Calculated properties

## BaZnBiSb (space group C2/m)
DFT (r2SCAN) results
lattice parameter a: 6.469 Å
b-axis lattice constant: 6.469 Å
length of lattice vector c: 12.45 Å

## Ti3TaC2 (space group P63/mmc), N substituting for C, 1 in 16
hybrid DFT (HSE06) results
ΔE_sub: -2.04 eV

## CdMg2S4Zn (space group Cm)
DFT-PBEsol results
bulk modulus: 63 GPa

## Br4Cs2I2Tc (space group I4/mmm), neutral iodine vacancy, periodic cell with 36 atoms
vdW-DF3-opt1 results
remark: doubtful: a missing or small moment may come from starting with too little spin, or none
N(E) within ~0.4 eV of E_F: 0.872 states/eV per atom

## As3BeMgPSi2 (space group P1)
DFT (r2SCAN) results
direction-averaged hole mass m_h (harmonic mean): 0.315 m₀
G_VRH: 45.70 GPa
VRH Young's modulus: 114.6 GPa
excess enthalpy over a mechanical mixture of I-4 MgBeSi2As4 and I-4 MgBeSi2P4: 2.922 meV/atom
Poisson's ratio (Hill): 0.254
polycrystalline longitudinal sound velocity: 6.297 km/s

## VMo, (001) film, about 12 Å thick ({100} on the underlying cubic axes), with Cr for the outermost Mo
DFT-PBEsol results
remark: doubtful
electron work function: 3.85 eV

## BiNi2Sc4Zr (space group Fmmm), antimony-on-bismuth substitution, 1/4 substitution
mBEEF results
N(E) within ~0.4 eV of E_F: 0.985 states/eV per atom

## AuMg4PtRh2 (10-10) (space group R-3m), 6.4 Å slab
r2SCAN+SOC results
N(E) within ~0.2 eV of E_F: 0.406 states/eV per atom

## NaSr3RuO6 (space group R-3c)
hybrid DFT (HSE06) results
remark: not the ground state
calculated largest energy gap near the Fermi level: 2.466 eV
calculated energy gap between occupied and unoccupied states: 2.466 eV
largest local spin magnetic moment μ_spin: 1.866 μB

## O7SnTi3 (space group P21/m), lead-on-tin substitution, 1/4 substitution
HSE12s results
calculated largest energy gap near the Fermi level: 2.709 eV
calculated energy gap between occupied and unoccupied states: 2.709 eV

## SnTe2 (10-11) (space group P-3m1), 9.3 Å slab
rev-vdW-DF2 results
electron work function: 4.90 eV

## CCrMo (space group P3m1), neutral chromium self-interstitial, supercell size: 27 atoms, reference: pure elements
DFT-PBEsol results
defect formation enthalpy ΔH_f: 4.75 eV

## As2InRbZn (100) (space group C2/m), 20.2 Å slab
SG4 results
electron affinity (EA): 3.30 eV

## Cu2O4Y (space group C2/c)
DFT (r2SCAN) results
lattice parameter a: 7.964 Å
b-axis lattice constant: 9.555 Å
length of lattice vector c: 5.632 Å

## CuTa2O6 (space group P-1), (100) surface, 7.3 Å film
HSEsol results
remark: not the ground state
total magnetic moment per atom: 0.11 μ_B/atom

## LiScI4 (space group C2/m), sheet, 4 layers
rVV10 results
remark: doubtful
m_e*: 0.81 m₀

## Ta3Nb5C4N4 (space group Cm), O substituting for N (site 4 of 4), 1 in 12
DFT (r2SCAN) results
ΔE_sub: -1.53 eV

## MgCd3PdPtCu6 (space group R3m)
DFT (r2SCAN) results
V/N: 15.0 Å^3/atom

## Ba5O5SSr (space group Cm)
DFT-PBEsol results
ΔH_f: -2.49 eV atom⁻¹

## Mg4Ac8Ni4O23N (space group P4mm)
BEEF-vdW results
largest local spin magnetic moment μ_spin: 0.512 μB

## La6BiSb3Te2 (space group P-1), Ba substituting for La (next to 1 Bi, 3 Sb and 2 Te), 1 in 18
WC results
N(E) within ~0.4 eV of E_F: 0.368 states/eV per atom

## TiV2 (space group I4/mmm), (110) surface, 4.3 Å film
HSEsol results
N(E) within ~0.2 eV of E_F: 1.066 states/eV per atom

## B2CoFeLa (space group I-4m2), neutral lanthanum vacancy, periodic cell with 25 atoms
DFT-PBEsol results
N(E) within ~0.4 eV of E_F: 0.645 states/eV per atom

## 4H-GaSe
rVV10 results
calculated largest energy gap near the Fermi level: 0.342 eV
calculated energy gap between occupied and unoccupied states: 0.342 eV
measured: GaSe (P63mc): band gap 3.5 eV (film, 1 layer, 77 K, scanning tunnelling spectroscopy)

## Ag5Au2Pd (space group Pbam), neutral antisite gold on the palladium sublattice, periodic cell with 32 atoms
DFT-PBEsol results
N(E) within ~0.4 eV of E_F: 0.289 states/eV per atom

## Al3Ga2In2P7 (space group P1), neutral antisite indium on the gallium sublattice (site 2 of 2), periodic cell with 28 atoms
hybrid DFT (HSE06) results
calculated largest energy gap near the Fermi level: 2.212 eV
calculated energy gap between occupied and unoccupied states: 2.212 eV

## BaAu3Si (space group R3m)
DFT (LDA) results
remark: doubtful: it includes the strain energy of another functional's geometry
ΔH_f: -0.52 eV atom⁻¹

## LaRhGe (space group I41md)
hybrid DFT (HSE06) results
N(E) within ~0.2 eV of E_F: 0.433 states/eV per atom

## Na2GaI3 (space group Immm), Br substituting for I (site 2 of 2), 1 in 27
PBE0 results
calculated largest energy gap near the Fermi level: 3.927 eV
calculated energy gap between occupied and unoccupied states: 3.927 eV

## RaB2SnO6 (space group R-3), Pb substituting for Sn, 1 in 7
M06-SX results
calculated largest energy gap near the Fermi level: 5.245 eV
calculated energy gap between occupied and unoccupied states: 5.245 eV

## KFeO2 (space group I-42d), Pb substituting for Fe, 1 in 8
OFR2 results
net μ_spin per cell: 4 μB
largest local spin magnetic moment μ_spin: 3.553 μB

## S4Se4TaW3 (space group Cm)
GFN1-xTB (tight binding) results
N(E) within ~0.4 eV of E_F: 0.348 states/eV per atom